DFT results

NbRh (space group P4/mmm) / DFT (r2SCAN) / volume 15.6 Å^3/atom; vs expt.: volume 15.38 Å³/atom (diffraction)
SiSn (space group Imm2), (010) surface, 3.7 Å film, hydrogen-capped / DFT (r2SCAN) / E_vac − E_VBM 5.14 eV
HfTiCSi (space group Pmc2_1) / optB88-vdW / N(E) within ~0.4 eV of E_F 0.364 states/eV per atom
CdInAlO4 (space group R3m), Si substituting for Al, 1 in 4 / DFT-PBEsol / lattice parameter along the a axis 3.315 Å / c-axis lattice parameter 27.09 Å / mean distance between the dopant and its 5 nearest neighbours 1.773 Å / ΔV/V (per-atom volumes) -0.020 %